Calculated properties

Task: estimate the PBE+D3(BJ) result for a neutral Te-on-Mo antisite in WMoS2Te2 (P-6m2) (24-atom cell).
Answer: theoretical HOMO-LUMO gap 0.000 eV

Q: What does PET-OMat-S (machine-learned potential) give for CoNiGe2 (Pmc21)?
A: The volume per atom is 13 A^3/atom.

Q: What does r2SCAN+rVV10 give for a substitutional Ir impurity at the Co site (site 2 of 2) in NiCo₄Si₁₀ (P1̄) (1 of 8 replaced) (remark: doubtful: it includes the strain energy of another functional's geometry)?
A: The ΔE_sub is -0.1 eV.

Task: estimate the SevenNet-l3i5 (machine-learned potential) result for CoNiGeSi (Pmc21).
Answer: volume per atom 13 A^3/atom

Task: estimate the PET-OMat-S (machine-learned potential) result for a (112̄0) slab of Al₂InP₂As (P3m1) (film 6.0 angstroms in thickness).
Answer: surface energy per unit area 0.7 J/m^2

Q: What does mBJ give for Zn₄S₂SeTe (Pm)?
A: The electron band mass is 0.26 m₀.

Task: estimate the PET-OMat-S (machine-learned potential) result for NaTl (Fd-3m).
Answer: volume per atom 28 A^3/atom
As measured, it has a volume of 26.19 Å³/atom (diffraction).

Task: estimate the DFT (PBE) result for a neutral Hg monovacancy in HgCdTe₂ (R3m) (28 atoms per supercell).
Answer: largest local spin magnetic moment μ_spin 0.001 μB

Q: What does HSE06 hybrid DFT give for Al5P2As3 (I-4m2)?
A: The theoretical minimum direct band gap is 2.294 eV.

Q: What does DFT (PBEsol) give for a substitutional Au impurity at the Ni site in nickel chromite (I4₁/amd) (1 of 4 replaced)?
A: The ΔE_sub is 2.3 eV.

Q: What does vdW-DF-C09 give for C40 niobium disilicide (P6₄22)?
A: The DOS near E_F (about ±0.2 eV) is 0.378 states/eV per atom.

Task: estimate the DFT (PBE) result for a (010) slab of AlGa₂InP₄ (Cm) (film 9.9 angstroms in thickness).
Answer: surface energy per unit area 0.7 J/m^2

Task: estimate the AM05 result for a (100) slab of Ti₂Nb₃HfC₆ (C2/m) (film 6.6 angstroms in thickness).
Answer: DOS near E_F (about ±0.2 eV) 0.240 states/eV per atom

Task: estimate the r2SCAN+rVV10 result for W₂Nb₂S₃Se₄Te (Cm).
Answer: DOS near E_F (about ±0.4 eV) 0.429 states/eV per atom

Task: estimate the HSE06@PBE result for a (010) slab of ZnSiS₃ (Cc) (film 16.7 angstroms in thickness).
Answer: E_vac − E_CBM 3.9 eV

Q: What does DFT (PBEsol) give for a substitutional Zn impurity at the Ga site (site 2 of 2) in Ga₂Ba (P4/nmm) (1 of 16 replaced)?
A: The DOS near E_F (about ±0.4 eV) is 0.346 states/eV per atom.

Q: What does Stillinger-Weber (force field) give for Hg₃Cd₃S₃TeSe₂ (P31m)?
A: The G_H is 25.74 GPa, the Hill-averaged Young's modulus is 67.13 GPa, the maximum phonon frequency at Γ (simulation cell) is 339.4 cm^-1, the mixing energy relative to CdHgSTe and CdHgSSe in the P3m1 structure is -0.842 meV atom⁻¹, the ν_VRH is 0.304 and the longitudinal sound speed in the polycrystalline material is 3.692 km s⁻¹.

Task: estimate the DFT-LDA result for a (110) film of HfZrZn (about 9 Å thick, with Cd for the outermost Zn).
Answer: theoretical band-gap energy 0.0 eV

Q: What does DFT-LDA give for Ge4Si (C2/m)?
A: The cell parameter a is 13.09 Å, the unit cell dimension b is 3.950 Å, the c is 9.664 Å, the ρ_calc is 4.868 g/cm³, the average nearest-neighbor distance is 2.397 Å and the interaxial angle β in the conventional cell is 119.5 degrees.

Task: estimate the r2SCAN+D3(BJ)-ATM+SOC result for the (001) surface of Pt2GeSi (P21) (10.9 Å film).
Answer: theoretical band-gap energy 0.0 eV

Q: What does DFT (PBEsol) give for a (100) slab of Ag₂KSbTe₄ (I4̄2m) (film 18.3 angstroms in thickness)?
A: The average nearest-neighbor distance is 2.815 Å, the film thickness (nucleus to nucleus) is 17.75 Å and the smallest interatomic separation is 2.697 Å.

Task: estimate the DFT (PBE) result for a (112̄0) slab of B₂NP (P3m1) (film 7.2 angstroms in thickness).
Answer: average nearest-neighbor distance 1.630 Å, film thickness (nucleus to nucleus) 6.548 Å and smallest interatomic separation 1.445 Å

Task: estimate the r2SCAN meta-GGA result for InSn3 (I4/mmm).
Answer: enthalpy of formation 0.2 eV per atom

Q: What does DFT-LDA give for a neutral Ga monovacancy in Ga₄RuLi (P4/mmm) (24 atoms per supercell)?
A: The DOS near E_F (about ±0.4 eV) is 0.368 states/eV per atom.